## Nb1 P1 Sb1 W1 (#44)
HSE06 results
atomic volume: 17.5 Å3/atom

## beta-MoB (#63), (100) in-plane biaxial strain of +1.2%
HSE06 results
atomic volume: 10.3 Å3/atom
experiment: unstrained MoB (I41/amd): volume = 10.23 Å³/atom (diffraction)

## Cs1 H2 P1 (#38)
r²SCAN+D3(BJ) results
atomic volume: 21.7 Å3/atom

## Cl3 I3 Y2 (#174)
r2SCAN results
remark: doubtful: it relaxed to a cell whose proportions differ from the given one's by over 8%
atomic volume: 35.0 Å3/atom

## BeSe (P42/mnm), +2% uniaxial strain along [001]
r2SCAN results
atomic volume: 18.2 Å3/atom

## As1 Ga1 Ge1 (#166)
HSE06 results
atomic volume: 23.2 Å3/atom

## InGaP2 (Cmmm)
SevenNet-l3i5 (machine-learned potential) results
atomic volume: 25.0 Å3/atom

## Co1 Ru1 W6 (#200)
HISS results
atomic volume: 14.8 Å3/atom

## LuAuO (P4/nmm)
r2SCAN results
atomic volume: 16.9 Å3/atom

## Ni2 O6 Sb1 Sc1 (#146), (11-20) in-plane biaxial strain of -1%
HSE06 results
remark: not the ground state
atomic volume: 10.7 Å3/atom

## Mg1 O2 Zn1 (#59)
PET-OMAD-S (machine-learned potential) results
atomic volume: 9.5 Å3/atom

## TaAgGa2 (P4/mmm)
PBEsol results
atomic volume: 15.8 Å3/atom

## As1 Cu2 P1 Pt2 S4 (#8), under 4 GPa pressure
PBEsol results
atomic volume: 16.2 Å3/atom

## CaZnAl4 (F-43m)
LDA results
atomic volume: 18.6 Å3/atom

## Dy2 In1 O1 Sc1 (#123)
HSE06 results
atomic volume: 20.5 Å3/atom

## Mo2 S5 Se1 Sn1 (#8)
r²SCAN+rVV10 results
atomic volume: 20.8 Å3/atom

## Ag1 Al2 Ga1 Zn1 (#107)
PET-OMAD-S (machine-learned potential) results
atomic volume: 18.2 Å3/atom

## Cd1 Ge1 Li2 S2 Te2 (#42)
PBEsol results
atomic volume: 25.0 Å3/atom

## Nb1 Ru1 Si1 (#187)
BLYP results
atomic volume: 15.7 Å3/atom

## As4 Be1 Si2 Zn1 (#82)
PBEsol+D3 results
atomic volume: 19.7 Å3/atom

## Ca2 N4 Sn1 Zr1 (#10), under 4 GPa pressure
HSE06 results
atomic volume: 12.8 Å3/atom

## NaTlFe2S4 (Cm)
r2SCAN results
remark: not the ground state; doubtful
atomic volume: 21.0 Å3/atom

## anatase TiO2 (#141), +1.6% [001] uniaxial strain
GFN1-xTB (tight binding) results
atomic volume: 10.3 Å3/atom
experiment: unstrained TiO2 (I41/amd): volume = 11.37 Å³/atom (298 K, diffraction)

## Cs2Au2Zn2Te3Se (Cm)
r²SCAN+D4 results
atomic volume: 32.9 Å3/atom

## In4PAsSb2 (P-4m2)
SevenNet-l3i5 (machine-learned potential) results
atomic volume: 32.2 Å3/atom

## Ge3 Mo1 Pd3 Ti2 (#38)
PET-OMAD-S (machine-learned potential) results
atomic volume: 15.1 Å3/atom

## Ca4ClF3At4 (I-42m)
r²SCAN+D3(BJ) results
atomic volume: 27.2 Å3/atom

## Cu2 Ni1 Sn1 (#123)
PBEsol results
atomic volume: 13.3 Å3/atom
experiment: Cu2 Ni1 Sn1 (Fm-3m): volume = 13.26 Å³/atom (diffraction)

## thortveitite (Sc2Si2O7) (#12)
MACE-MPA-0+D3(BJ) (machine-learned potential) results
atomic volume: 11.7 Å3/atom
experiment: volume = 11.47 Å³/atom (diffraction)

## Cu1 Pt1 Y2 (#123)
PBEsol results
atomic volume: 20.3 Å3/atom

## Ta2 Ti1 W4 (#166)
EAM (force field) results
atomic volume: 16.7 Å3/atom

## cubic double perovskite Sr2AlNbO6, (001) in-plane biaxial strain of -1%
HSE06 results
atomic volume: 11.6 Å3/atom